DFT results

Formula  Symmetry  System  lab value  Functional  Result
ScInN2  P3m1  -  -  r²SCAN  lattice parameter along the a axis 3.546 Å; cell length c 5.485 Å; calculated density 5.221 g/cc; average nearest-neighbor distance 2.118 Å; shortest interatomic distance 2.102 Å
Zr2N2O  -  (001)-cut slab, about 8 Å thick (on the ordered crystal's own axes)  -  GGA-PBEsol  lattice parameter along the a axis 3.108 Å; b-axis lattice constant 8.473 Å; average nearest-neighbor distance 2.036 Å; distance between the outermost atomic planes 7.694 Å
trigonal Nb4RuAlC2  P-3m1  boron on the carbon site (site 1 of 3), 8.33% B  -  r²SCAN  lattice parameter along the a axis 3.092 Å; cell length c 27.46 Å; mean dopant-site bond length (CN = 6) 2.224 Å; relative change in mean atomic volume 0.298 %
monoclinic NiPt3Si4  Pm  -  -  r²SCAN  lattice parameter along the a axis 5.471 Å; b-axis lattice constant 3.546 Å; cell length c 5.906 Å; calculated density 10.96 g/cc; average nearest-neighbor distance 2.371 Å; mean nearest-neighbour (NN) distance of nickel for a coordination number of 10 2.584 Å
Al4P2AsSb  Pm  -  -  GGA-PBE  lattice parameter along the a axis 7.027 Å; b-axis lattice constant 4.055 Å; cell length c 7.039 Å
orthorhombic molybdenum digermanide  -  antimony on the germanium site (10-fold site), 12.5% Sb  -  GGA-PBEsol  lattice parameter along the a axis 6.484 Å; b-axis lattice constant 3.461 Å; cell length c 8.575 Å; mean dopant-site bond length (CN = 10) 2.883 Å; relative change in mean atomic volume 3.626 %
rhombohedral Zr5CN4  R-3m  hafnium on the zirconium site (site 3 of 3), 20% Hf  -  GGA-PBEsol  lattice parameter along the a axis 3.229 Å; cell length c 39.55 Å; mean dopant-site bond length (CN = 6) 2.275 Å; relative change in mean atomic volume -0.857 %
alpha-tin  -  -  a = 6.489 Å (298 K, semiconducting form)  GGA-PBE  lattice parameter along the a axis 6.656 Å
SnGe2Si2  R3m  Ga substituting for Ge (next to 4 Ge), 25% Ga  -  GGA-PBE  lattice parameter along the a axis 4.075 Å; cell length c 51.37 Å; mean dopant-site bond length (CN = 4) 2.503 Å; relative change in mean atomic volume -0.089 %
CaLi2  I4/mmm  -  -  GGA-PBEsol  lattice parameter along the a axis 3.788 Å; cell length c 11.34 Å; calculated density 1.102 g/cc; average nearest-neighbor distance 3.145 Å; shortest interatomic distance 2.996 Å
rhombohedral Nb2CS2  R-3m  tantalum on the niobium site, 25% Ta  -  PBE+D3(BJ)  lattice parameter along the a axis 3.253 Å; cell length c 25.05 Å; mean dopant-site bond length (CN = 6) 2.348 Å; relative change in mean atomic volume 0.435 %
tetragonal NaAgSc2Te2Se2  P4/mmm  zinc on the silver site, 1 in 4  -  GGA-PBE  lattice parameter along the a axis 5.733 Å; cell length c 5.890 Å; mean dopant-site bond length (CN = 6) 2.804 Å; relative change in mean atomic volume -0.428 %
HInO2  Pmn21  P substituting for O (4-fold site), 1 in 16  -  GGA-PBE  lattice parameter along the a axis 3.396 Å; b-axis lattice constant 4.772 Å; cell length c 5.519 Å; relative change in mean atomic volume 7.255 %
hexagonal TiMoN2  P-6  -  -  r²SCAN  lattice parameter along the a axis 5.077 Å; cell length c 5.665 Å
RuTe2  Pa-3  Bi substituting for Te, 1 in 16  -  r²SCAN  lattice parameter along the a axis 6.456 Å; mean dopant-site bond length (CN = 4) 2.768 Å; relative change in mean atomic volume 0.742 %
gamma-MoC  P-6m2  -  a = 2.91 Å (γ, hP2)  GGA-PBE  lattice parameter along the a axis 2.913 Å; cell length c 2.824 Å
orthorhombic ordered Sn0.5Si0.5O2  C2221  -  -  GGA-PBEsol  lattice parameter along the a axis 7.184 Å; b-axis lattice constant 7.211 Å; cell length c 7.471 Å; calculated density 3.618 g/cc; average nearest-neighbor distance 1.684 Å
rhombohedral PtTe  R-3m  under +1% of biaxial strain in the (0001) plane  unstrained PtTe (R-3m): a = 3.953, c = 19.794 Å (single crystal, 200 K, single-crystal X-ray diffraction)  rev-vdW-DF2  lattice parameter along the a axis 4.026 Å; cell length c 19.95 Å
monoclinic Ti2TaNbC4  P2/m  -  -  GGA-PBE  lattice parameter along the a axis 5.395 Å; b-axis lattice constant 3.122 Å; cell length c 5.410 Å
trigonal GaSb (gallium antimonide)  P3m1  silicon on the gallium site, 1 in 18  -  r²SCAN  lattice parameter along the a axis 4.346 Å; cell length c 7.102 Å; mean dopant-site bond length (CN = 4) 2.638 Å; relative change in mean atomic volume 0.697 %
InP  I-4m2  under +2% of biaxial strain in the (001) plane  -  GGA-PBEsol  lattice parameter along the a axis 4.233 Å; cell length c 5.752 Å
alpha-NiS  P63/mmc  Au substituting for Ni, 5.56% Au  -  GGA-PBEsol  lattice parameter along the a axis 3.441 Å; cell length c 5.111 Å; mean dopant-site bond length (CN = 8) 2.541 Å; relative change in mean atomic volume 2.789 %
Nb6BiSb  Pm-3  In substituting for Sb, 1 in 4  -  r²SCAN  lattice parameter along the a axis 5.321 Å; mean dopant-site bond length (CN = 12) 2.976 Å; relative change in mean atomic volume 0.314 %
wurtzite cadmium sulfide  P63mc  -  a = 4.136, c = 6.713 Å (hexagonal), density 4.82 g/cm³ (hexagonal, 298 K)  GGA-PBE  lattice parameter along the a axis 4.203 Å; cell length c 6.840 Å; calculated density 4.584 g/cc; average nearest-neighbor distance 2.570 Å; shortest interatomic distance 2.570 Å